First-principles data

formula; space group; system; functional; remark; result; experiment
InGaSe2; R3m, No. 160; -; PBE+D3(BJ); -; "Hill shear modulus 17.73 GPa; Young's modulus (Voigt–Reuss–Hill average) 44.30 GPa; C11 76.81 GPa; C12 22.40 GPa; C13 12.61 GPa"; -
RbLaS2; R-3m, No. 166; Y at the La position (Y_La), 1 of 7 replaced; AM05; doubtful: it includes the strain energy of another functional's geometry; energy of substitution 0.16 eV; -
(101)-oriented cupric oxide surface; P4_2/mmc, No. 131; 10.3 Å slab; GGA-PBE; -; "nearest-neighbor distance averaged over all atoms 1.901 Å; film thickness t from the outermost nuclear positions 8.744 Å; minimum atomic pair distance r_min 1.845 Å"; -
MoSeTe; P6_3mc, No. 186; 2D sheet, 4 layers thick; rVV10; -; cleavage energy Ecl 0.55 J/m^2; -
rutile GeO2; P42/mnm; (001) surface, 4.3 Å film; PBE0@PBE; -; E_vac − E_VBM 8.67 eV; -
cubic sodium bismuthide; -; neutral vacancy on the Na sublattice (V_Na) (next to 4 Bi and 4 Na), supercell size: 32 atoms, chemical potential limit: Bi-rich; MACE-MPA-0 (machine-learned potential); -; defect formation enthalpy ΔHf -0.20 eV; -
(11-20)-oriented AgCuBr2 surface; P3m1, No. 156; 6.3 Å slab; GGA-PBE; -; EA 3.92 eV; -
(11-20)-oriented WSiC2 surface; P6_3mc, No. 186; 7.7 Å slab; GGA-PBEsol; -; surface energy γ 2.17 J/m^2; -
In2GaN3; P3m1, No. 156; -; PBE+D3(BJ); -; calculated HOMO-LUMO gap 0.000 eV; -
Mg2CdZnTe4; P3m1, No. 156; neutral vacancy on the Cd sublattice (V_Cd), supercell of 32 atoms; GGA-PBE; -; "average outward breathing displacement of the defect's nearest neighbours -0.206 Å; maximum displacement of a host atom from its unrelaxed position 0.209 Å"; -
(100)-oriented NiFe surface; C2/m, No. 12; 12.4 Å slab; r2SCAN meta-GGA; -; magnetic moment per atom 1.80 Bohr magnetons per atom; -
lithium zinc phosphide; -; (110) thin film, ca. 14 Å thick; GGA-PBE; -; "cell length a 4.064 Å; b-axis length 5.747 Å; nearest-neighbor distance averaged over all atoms 2.452 Å; geometric thickness (center to center of the outermost atoms) 12.58 Å"; -
HfNi2Si2; I4/mmm; -; GGA-PBE; -; "cell length a 3.755 Å; lattice parameter c 9.694 Å; crystal density 8.552 g cm⁻³; nearest-neighbor distance averaged over all atoms 2.393 Å; minimum atomic pair distance r_min 2.267 Å"; -
L11 NiCu; R-3m; (11-20) surface, 6.2 Å film; RPBE; doubtful: it includes the strain energy of another functional's geometry; surface energy γ 2.13 J/m^2; -
Te2GeO6; P2_1/c, No. 14; -; SevenNet-l3i5 (machine-learned potential); -; volume 15.6 Å3/atom; volume 14.81 Å³/atom (293 K, diffraction)
Co2ZrSi2; Fmmm, No. 69; -; SevenNet-0 (machine-learned potential); -; volume 13.6 Å3/atom; -
Rb2PtCl4; P4/mmm; Pd substituting for Pt, 1 in 4; GGA-PBEsol; -; energy of substitution -0.30 eV; -
(100)-oriented GeSiO4 surface; P-42_1m, No. 113; 8.6 Å slab; MACE-MPA-0 (machine-learned potential); -; surface energy γ 0.95 J/m^2; -
RuCuAl2; Cmme, No. 67; -; PET-OMAD-S (machine-learned potential); -; formation energy per atom -0.50 eV per atom; -
(11-20)-oriented alpha-thallium surface; -; 6.9 Å slab; GGA-PBE; -; calculated band-gap energy 0.00 eV; bulk Tl (P63/mmc): band gap 0 eV (a metal, no gap)
(11-20)-oriented LaCuGe surface; P6_3/mmc, No. 194; 8.6 Å slab; GGA-PBE; doubtful: it includes the strain energy of another functional's geometry; surface energy γ 1.37 J/m^2; -
(001)-oriented Ir2Co3 surface; Immm, No. 71; 19.4 Å slab; BLYP; -; WF 4.01 eV; -
(100)-oriented PtIrGeSi surface; Pmn2_1, No. 31; 7.2 Å slab; GGA-PBE; -; density of electronic states g(E) within roughly 0.2 eV on either side of the Fermi level 0.480 states/eV per atom; -
Bi2Sb4Se2Te7; C2/m, No. 12; -; PET-OMat-S+D3(BJ) (machine-learned potential); -; minimum optical phonon frequency ω_min at the Γ point (imaginary modes negative) 38.41 cm^-1; -